| crystal | symmetry | case | observed | method | remark | highest Γ-point phonon frequency [cm-1] |
|---|---|---|---|---|---|---|
| AlS | P6_3mc | with the lattice vectors of GaS | - | PBE+D3(BJ) | without LO-TO splitting | 494 |
| Zr2SeS | Imm2 | - | - | GFN1-xTB (tight binding) | without LO-TO splitting | 211 |
| ScGaGeSiO7 | P1 | -2% (001) biaxial strain | - | GGA-PBEsol | without LO-TO splitting | 1042 |
| PtFe | Pm-3m | - | - | MACE-MPA-0 (machine-learned potential) | not the ground state; without LO-TO splitting | 153 |
| Nb2NPO | P2/m | - | - | PET-OMAD-S (machine-learned potential) | without LO-TO splitting | 722 |
| Mg3SeTe2 | Immm | - | - | PET-OMat-S (machine-learned potential) | without LO-TO splitting | 220 |
| Mg2Cd2S3Se | Cmmm | +2% biaxial strain in the (010) plane, other dimensions held | - | PBEsol+D3(BJ) | without LO-TO splitting | 291 |
| RhPt | R-3m | +0.8% (0001) biaxial strain | - | PET-MAD-S 1.6 (machine-learned potential) | without LO-TO splitting | 228 |
| Ta4WZrC6 | P3m1 | - | - | PET-OMAD-S (machine-learned potential) | without LO-TO splitting | 707 |
| SbAl3PAs3 | Pm | - | - | GGA-PBEsol | without LO-TO splitting | 395 |
| C | Fmmm | +2% axial strain along [100] at fixed cross-section | C (Fmmm): highest zone-centre phonon = 1584 cm⁻¹ (nanostructure, Raman) | GFN1-xTB (tight binding) | without LO-TO splitting | 1450 |
| BaTiO3 | Amm2 | -1.6% (001) biaxial strain | unstrained BaTiO3 (Amm2): highest zone-centre phonon = 532 cm⁻¹ (Raman scattering) | GGA-PBEsol | without LO-TO splitting | 536 |
| SnZnO2 | R3m | - | - | MACE-MPA-0 (machine-learned potential) | without LO-TO splitting | 516 |
| NaCl-type GaN | - | - | GaN (F-43m): highest zone-centre phonon = 552 cm⁻¹ | PET-MAD-S 1.6 (machine-learned potential) | without LO-TO splitting | 267 |
| CaF2-type NiSi2 | - | - | - | GFN1-xTB (tight binding) | without LO-TO splitting | 185 |
| ReFePt4Ga2 | R-3m | - | - | PET-OMat-S (machine-learned potential) | without LO-TO splitting | 243 |